Calculated properties

crystal & space group & case & theory & volume per atom [A^3/atom] & lab value \\
\hline
In3Al2P3As2 & R3m & at 6 GPa & r2SCAN & 22.9 & - \\
CdCu$_{2}$SiS$_{4}$ & I-42m & - & PBEsol & 18.7 & CdCu2SiS4 (Pmn21): volume = 19.24 Å³/atom (diffraction) \\
Au$_{5}$ScSi & P4/mmm & - & LDA & 17.3 & - \\
Pd$_{2}$V$_{3}$ & I4/mmm & - & HSE06 & 13.8 & - \\
Ba2HfSe4 & I4/mmm & - & PBEsol & 30.3 & - \\
scandium sesquiselenide (Sc$_{2}$Se$_{3}$) & R-3m & - & r2SCAN+D3(BJ) & 24.0 & - \\
Mo$_{4}$W$_{3}$Nb$_{2}$ & P-3m1 & - & PET-MAD-S 1.6 (machine-learned potential) & 16.2 & - \\
HfSnSi$_{2}$O$_{8}$ & P2/m & - & PET-OMAD-S (machine-learned potential) & 10.0 & - \\
Al$_{4}$In$_{4}$NAs$_{7}$ & R3m & pressurized to 3 GPa & r2SCAN & 22.9 & - \\
Mo$_{3}$W & Immm & - & mBEEF & 15.4 & - \\
HfMoS3Te & P3m1 & - & rVV10 & 22.6 & - \\
LaGe$_{5}$ & Immm & +2.25% (100) biaxial strain & HSE06 & 21.6 & - \\
chlorargyrite (silver monochloride) & - & - & r2SCAN+D3(BJ) & 20.8 & volume = 21.33 Å³/atom (diffraction) \\
Zn5Se3Te2 & R3m & - & r2SCAN & 25.0 & - \\
SnCuP$_{2}$ & I-42d & - & HSE06 & 21.2 & - \\
GaCdPdBa & R3m & uniaxial [0001] strain of +1% & r2SCAN+SOC & 26.6 & - \\
Mg$_{4}$O$_{3}$S & I-42m & pressurized to 12 GPa & vdW-DF-cx & 11.9 & - \\
LaCsTe$_{2}$ & R3m & uniaxial [11-20] strain of +2.4% & HSE06 & 44.3 & - \\
Al$_{2}$B$_{3}$N$_{5}$ & I-4m2 & pressurized to 2 GPa & r2SCAN & 7.5 & - \\
TiSi5C6 & P3m1 & - & GFN1-xTB (tight binding) & 11.3 & - \\
Ge$_{4}$P$_{5}$N$_{3}$ & R3 & - & PBEsol & 13.9 & - \\
Mo$_{3}$W$_{4}$ & R3m & - & HSE06 & 15.7 & - \\
Ag2NiSnS4 & Fmm2 & - & PBEsol & 21.1 & - \\
AlBAs$_{2}$ & P-4m2 & - & TM & 17.9 & - \\
Pt$_{2}$Ta & Immm & - & HSEsol & 15.4 & Pt2Ta (Cmcm): volume = 15.90 Å³/atom (diffraction) \\
Al$_{3}$As$_{2}$Sb & P3m1 & - & r2SCAN & 25.0 & - \\
AlB$_{3}$N$_{3}$P & R3m & - & PET-OMat-S (machine-learned potential) & 8.6 & - \\
MgYAu2Cd2 & P-3m1 & - & r2SCAN+rVV10 & 20.8 & - \\
AgF$_{2}$H & P6$_{3}$/mmc & - & PBEsol & 13.9 & - \\
ZnRu$_{3}$V$_{2}$ & P4/mmm & uniaxial [001] strain of -0.8% & HSE12 & 13.2 & - \\
Zn$_{2}$NI & P6$_{3}$/mmc & pressurized to 0.5 GPa & PBEsol & 16.0 & - \\
Zn$_{5}$Sr & P6/mmm & - & PET-OMat-S (machine-learned potential) & 19.1 & Zn5Sr (Pnma): volume = 19.59 Å³/atom (diffraction) \\